First-principles data

At the GW (G₀W₀@PBEsol) level, YAH (AlO₃Y) shows a computed energy gap of 5.58 eV.

According to LDA, wurtzite CdTe in P63mc has a G_Hill of 14.79 GPa, a VRH-averaged elastic modulus E of 39.99 GPa, an elastic stiffness coefficient c11 of 65.65 GPa, an elastic stiffness coefficient c12 of 37.22 GPa and an elastic stiffness coefficient c13 of 30.56 GPa. In the lab, CdTe (F-43m) shows a shear modulus of 13.9 GPa (polycrystal) and a Young's modulus of 36.5 GPa (polycrystal, 298 K, hot-pressed Irtran).

According to LDA, CaCu5-type LaNi5 in P6/mmm (remark: doubtful) has an average volume per atom of 13.2 A^3/atom. When LaNi5 (P6/mmm) is measured, the volume is 14.42 Å³/atom (diffraction).

At the rev-vdW-DF2 level, galena (PbS) in Fm-3m shows a K0 of 57 GPa. In experiments on it, the bulk modulus is 59.33 GPa (rock salt, single crystal, from stiffness constants).

According to PET-MAD-S 1.6 (machine-learned potential), AsIn₈P₇ in R3 (under uniaxial strain of -2.4% in the [0001] direction) has an average volume per atom of 23.7 A^3/atom.

According to PBE, B₆Co₂₂In in Fm3̄m has a unit-cell parameter a of 10.50 angstrom.

According to rigid-ion Morse (force field), cotunnite-type O₂Zr has a total energy relative to the CaF₂-type structure of 179.1 meV per atom.

At the vdW-DF-C09 level, MnNbO₄ in I4̄m2 shows an average volume per atom of 11.9 A^3/atom.

According to PBE+D3(BJ), Al₄SSeTe₂ in Pm has an electron effective mass m* of 0.50 mₑ.

According to PBE, As₂Ga₃Sb in Imm2 (-3% equibiaxial strain in (100)) has an average volume per atom of 24.7 A^3/atom.

At the PBEsol level, Hf₅N₆Ti in P2/m shows a computed energy gap of 0.00 eV.

At the r²SCAN level, a sheet of WSeTe (+4.8% biaxial strain in its plane) (remark: doubtful) shows an EA of 4.72 eV.